DFT results

Q: What does PBEsol give for the V_{N}⁰ defect in η-Hf₃N₂ (space group R3̄m) (35-atom simulation cell)?
A: The density of states within about 0.4 eV of the Fermi energy is 0.421 states/eV per atom.

Q: What does PBE give for V₂Te₃ (space group R3̄)?
A: The density of states within about 0.4 eV of the Fermi energy is 0.877 states/eV per atom, the spin polarisation of the electronic states near the Fermi level is 78.55 % and the maximum local spin moment is 2.050 μ_B.

Task: estimate the PBEsol result for a (10-10) film of NaHg2 (about 14 Å thick).
Answer: work function φ 3.94 eV

Task: estimate the PBEsol result for CoPt₂Si₆ (space group Immm).
Answer: density of states within about 0.4 eV of the Fermi energy 0.178 states/eV per atom

Q: What does PBEsol give for the (001) surface plane of BaSiN₂ (space group Cmce) (11.3 Å slab)?
A: The VBM depth below vacuum is 3.32 eV.

Task: estimate the GFN1-xTB (tight binding) result for the Bi_{Se} defect (site 6 of 7) in W₄SSe₇ (space group Pm) (14.3% Bi substitution).
Answer: calculated E_LUMO − E_HOMO 0.000 eV

Q: What does PBEsol give for HfGeTi₂O₈ (space group P3)?
A: The mass density is 2.688 g/cc, the mean nearest-neighbour distance is 1.786 Å, the a-axis lattice constant is 5.914 Å, the length of lattice vector c is 9.684 Å, the mean Ge–neighbor distance (4 nearest neighbors) is 1.738 Å and the mean Hf–neighbor distance (4 nearest neighbors) is 1.924 Å.

Q: What does LDA give for the V_{Y}⁰ defect in YAlO₃ (space group R32) (40-atom simulation cell)?
A: The total spin magnetic moment of the cell is 3 μ_B and the maximum local spin moment is 0.443 μ_B.

Q: What does SCAN give for the (112̄0) surface plane of CuPt-ordered Ga₂PAs (5.9 Å slab)?
A: The electron affinity is 4.94 eV.

Task: estimate the PBE result for the P_{Ge} defect in Si₄GeC₃ (space group P4̄3m) (on 1 of 4 sublattice sites).
Answer: substitution energy E_sub -2.52 eV

Task: estimate the GFN1-xTB (tight binding) result for the P_{Si} defect in Ge₂SiC (space group P3m1) (on 1 of 9 sublattice sites).
Answer: density of states within about 0.4 eV of the Fermi energy 0.154 states/eV per atom

Q: What does r2SCAN give for the As_{Ge} defect (4-fold site) in Ge₂Si₇C₃ (space group Cm) (on 1 of 6 sublattice sites)?
A: The a-axis lattice constant is 12.93 Å, the unit-cell parameter b is 3.502 Å, the length of lattice vector c is 8.529 Å, the average distance from the impurity site to the 4 nearest atoms is 2.368 Å and the relative change in mean atomic volume is 0.201 %.

Task: estimate the PBEsol result for the (112̄0) surface plane of WC-type NbN (5.9 Å slab).
Answer: density of states within about 0.2 eV of the Fermi energy 0.623 states/eV per atom

Task: estimate the r2SCAN result for the (112̄0) surface plane of SnGe₂Se₂Te (space group P3m1) (8.3 Å slab).
Answer: VBM depth below vacuum 5.02 eV

Q: What does PBE give for the (100) surface plane of TiVO₄ (space group Cmmm) (6.4 Å slab) (remark: doubtful: it includes the strain energy of another functional's geometry)?
A: The surface formation energy is 0.18 J/m^2.

When Al0.5In0.5N (alloy, wurtzite, P63mc) is measured, the optical gap is 2.56 eV (film, sputtered on sapphire, degenerate n-type 10^20-10^21 cm-3, Burstein-Moss shifted).
Q: What does HSE06 give for a neutral Al-on-In antisite in InAlN2 (space group P3m1) (36-atom cell)?
A: The calculated maximum bandgap in the neighbourhood of the Fermi energy is 2.268 eV and the calculated E_LUMO − E_HOMO is 2.268 eV.

Task: estimate the PBE+D3(BJ) result for the V_{Te}⁰ defect (site 2 of 3) in As₂Te₃ (space group C2/m) (30-atom simulation cell).
Answer: mean outward relaxation of the nearest neighbours around the defect 0.152 Å and largest displacement of a host atom 0.642 Å

Q: What does PBE give for a 2D form of SnS?
A: The VBM depth below vacuum is 4.62 eV.

Task: estimate the PBE result for the (100) surface of K2PbPCl (space group Cmmm) (9.8 Å film) (remark: doubtful).
Answer: work function φ 2.77 eV

Task: estimate the PET-OMat-S (machine-learned potential) result for CoCu (space group R3̄m).
Answer: compression modulus 169 GPa

Task: estimate the r2SCAN result for Bi₄P₄Te₃S₃ (space group P2/m).
Answer: calculated band gap Eg 0.00 eV

Q: What does r2SCAN give for the (010) surface plane of FeNiB (space group Ima2) (7.5 Å slab)?
A: The work function φ is 3.80 eV.

In the lab, Fe2TeO6 (P42/mnm) shows a volume of 10.69 Å³/atom (diffraction).
Q: What does PET-OMat-S (machine-learned potential) give for Fe₂TeO₆ (space group P4₂/mnm) (remark: not the ground state)?
A: The cell volume per atom is 11.2 A^3/atom.

When Sn (β, I41/amd) is measured, the work function is 4.5 eV (outgassed surface, photoelectric threshold).
Q: What does r2SCAN give for the (111) surface plane of face-centered cubic Sn (8.4 Å slab)?
A: The work function φ is 3.63 eV.

Task: estimate the LDA result for the (112̄0) surface plane of InGaAsSb (space group P3m1) (6.4 Å slab).
Answer: VBM depth below vacuum 5.10 eV

Q: What does RPBE give for a neutral F vacancy in LaH2F (space group P6/mmm) (32-atom cell)?
A: The calculated maximum bandgap in the neighbourhood of the Fermi energy is 1.622 eV and the calculated E_LUMO − E_HOMO is 0.619 eV.

Task: estimate the PET-OMat-S (machine-learned potential) result for the Zn_{In} defect in InAl₃AsSb₃ (space group R3m) (on 1 of 4 sublattice sites).
Answer: substitution energy E_sub 0.00 eV

Task: estimate the PBEsol result for SiGe₃N₄O₂ (space group P1).
Answer: cell volume per atom 13.4 A^3/atom

Q: What does r2SCAN+D3(BJ) give for the V_{Bi}⁰ defect (site 3 of 3) in Bi₃SbTe₆ (space group P1) (30-atom simulation cell)?
A: The calculated maximum bandgap in the neighbourhood of the Fermi energy is 0.411 eV and the calculated E_LUMO − E_HOMO is 0.000 eV.

In experiments on Bi2Se3 (tetradymite-type, 6 quintuple layers, R-3m), the optical gap is 0.5 eV (few layers, film, 6 layers, optical absorption).
Task: estimate the r2SCAN+D3(BJ) result for a 2D form of rhombohedral Bi₂Se₃ (3 layers thick).
Answer: calculated Eg (direct) 0.610 eV

In the lab, GaAs (F-43m) shows an ionisation energy of 5.56 eV.
Task: estimate the SCAN result for the (101̄0) surface plane of 2H-GaAs (13.7 Å slab).
Answer: VBM depth below vacuum 5.06 eV

Q: What does PBEsol give for the O_{N} defect (next to 6 Zr) in HfZr₂N₃ (space group P3̄m1) (16.7% O substitution)?
A: The a-axis lattice constant is 3.195 Å, the length of lattice vector c is 7.904 Å, the average distance from the impurity site to the 6 nearest atoms is 2.315 Å and the relative change in mean atomic volume is -0.061 %.